Calculated properties

Formula, Functional, Calculated band gap E_g [eV], experimental value
t-sodium thiophosphate, r²SCAN, 2.67, "band gap = 4.05 eV (powder, UV-vis diffuse reflectance)"